First-principles data

MgY2Ni in Cmmm was studied in r2SCAN+rVV10, where its density of states within about 0.4 eV of the Fermi energy equals 0.706 states/eV per atom.
ordered Ba0.25Sr0.75Te in P4/mmm, no. 123 was studied in rev-vdW-DF2, where its bulk modulus B equals 36 GPa.
Within MACE-MPA-0 (machine-learned potential), ordered In0.6Ga0.4P0.4Sb0.6 in C2, no. 5 (+1.6% biaxial strain in the (010) plane, other dimensions held) is found to have an E_strained − E_unstrained of 4.972 meV per atom and an average in-plane normal stress (+ tensile, − compressive) of 1.641 GPa.
Within HISS, Ba2SnS4 in Ama2, no. 40 is found to have a computed E_g of 4.15 eV.
ordered TaNbGe0.5Si0.5 in P4mm, no. 99 was studied in HISS+SOC, where its computed E_g equals 0.00 eV.
Within DFT (r2SCAN), LiYS2 in R3m, no. 160 is found to have a formation energy of -2.07 eV/atom.
Within PET-OMat-S (machine-learned potential), NiSnGe in F-43m, no. 216 is found to have a softest optical mode frequency at q = 0 (negative if unstable) of 142.7 cm^-1.
Mo2IrRh in Pmm2, no. 25 was studied in AM05, where its density of states within about 0.2 eV of the Fermi energy equals 0.707 states/eV per atom and its Fermi velocity averaged over the Fermi surface equals 5.278 10⁵ m/s.
Within SevenNet-0 (machine-learned potential), Cs2MgH4 in I4/mmm, no. 139 is found to have a formation energy of -0.27 eV/atom.
SrBaSi in P42/mmc was studied in DFT (PBEsol), where its computed E_g equals 0.00 eV.
Within hybrid DFT (HSE06), Cs2KMoBr4F2 in I4/mmm, no. 139 is found to have a net spin moment of 0.30 Bohr magnetons per atom.
NbCoNiSi2 in I-4m2, no. 119 was studied in TM, where its net spin moment equals 0.11 Bohr magnetons per atom.
Within DFT (r2SCAN), HfZr2PbO8 in I-42m, no. 121 is found to have a frequency of the highest optical mode at Γ in the computed cell of 686.7 cm^-1.
Within DFT (r2SCAN), ordered Ga0.75Al0.25Sb in Amm2, no. 38 is found to have a ρ of 5.177 g/cm3, an average nearest-neighbor distance of 2.658 angstrom, an a-axis lattice constant of 4.346 angstrom, a unit-cell edge length b of 8.692 angstrom, a lattice parameter c of 12.28 angstrom and a mean distance between the antimony site and the 4 closest atoms of 2.661 angstrom.
Within hybrid DFT (HSE06), hafnon (HfSiO4) (-3% biaxial strain in the (001) plane) is found to have a computed lowest direct band-gap energy E_dir of 7.821 eV.
Ag2GaBSe4 in I-4, no. 82 was studied in mBEEF, where its hole eff. mass (directional harmonic avg.) equals 0.780 mₑ.
Within DFT (PBEsol), CaIn4Zn2 in I4/mmm, no. 139 is found to have a volume of 22.8 Å^3/atom.
Within HISS, CdZn4S3Te2 in R3m (-1.5% biaxial strain in the (11-20) plane) is found to have a computed lowest direct band-gap energy E_dir of 1.668 eV, an E_strained − E_unstrained of 3.866 meV per atom and an average in-plane normal stress (+ tensile, − compressive) of -1.714 GPa.
Within r2SCAN+D3(BJ)-ATM, Ba8P4SO in C2/m, no. 12 is found to have a computed E_g of 1.43 eV.
Within BEEF-vdW, Na2TlPSe4 in I-42m, no. 121 is found to have a volume of 29.9 Å^3/atom.
Within PBEsol+D3, Cd2SrBr6 in P-62m, no. 189 (remark: doubtful) is found to have a hole eff. mass (directional harmonic avg.) of 1.659 mₑ.
Ir4Ni in R-3m, no. 166 was studied in PET-OMat-S (machine-learned potential), where its formation energy equals 0.02 eV/atom.
CsBeBrCl2 in Cc (-2.4% uniaxial strain along [100]) was studied in DFT-LDA, where its computed E_g equals 4.78 eV.
Sr2Mn2OSe2F2 in I4/mmm (at 12 GPa) was studied in PET-OMat-S (machine-learned potential) (remark: without LO-TO splitting), where its highest phonon wavenumber at q = 0 (without LO–TO splitting) equals 522 cm^-1.
Cs2KI3 in P-3m1, no. 164 was studied in MS0, where its formation energy equals -1.76 eV/atom.
Within DFT (PBEsol), Sr2NiO3 in Immm, no. 71 is found to have a density of states within about 0.2 eV of the Fermi energy of 0.330 states/eV per atom, a spin polarisation in the vicinity of the Fermi level of -25.27 %, a G_VRH of 68.14 GPa, a polycrystalline Young's modulus (Hill) of 170.8 GPa, a largest single-site spin moment (m_max) of 0.128 μ_B and a polycrystalline Poisson's ratio ν (Hill average) of 0.253.
CdI2-type SiS2 (+2.25% uniaxial strain along [11-20], other dimensions held) was studied in r2SCAN+rVV10, where its E_strained − E_unstrained equals 5.684 meV per atom and its uniaxial stress σ (positive in tension) equals 4.374 GPa.
Within DFT (PBEsol), SnGeAs2 in I-42d (on the lattice of ZnGeAs2) (remark: without LO-TO splitting) is found to have a highest phonon wavenumber at q = 0 (without LO–TO splitting) of 283 cm^-1.
ordered Ta0.25Nb0.75 in Cmcm, no. 63 was studied in DFT (r2SCAN), where its ρ equals 10.59 g/cm3, its average nearest-neighbor distance equals 2.846 angstrom, its a-axis lattice constant equals 6.615 angstrom, its unit-cell edge length b equals 9.345 angstrom, its lattice parameter c equals 4.662 angstrom and its mean distance between the niobium site and the 8 closest atoms equals 2.858 angstrom.
When unstrained BiO2 (C2/c) is measured, the optical gap is 2.0 eV (at an unstated temperature). Within HISS, BiO2 in C2/c, no. 15 (+3% uniaxial strain along [001], other dimensions held) is found to have a computed E_g of 3.10 eV.
Within DFT (PBEsol), W4Nb3 in I4/mmm, no. 139 is found to have a softest optical mode frequency at q = 0 (negative if unstable) of 68.19 cm^-1.
Within hybrid DFT (HSE06), Mg3AuGa3Ge2 in P-62m, no. 189 is found to have a volume of 18.4 Å^3/atom.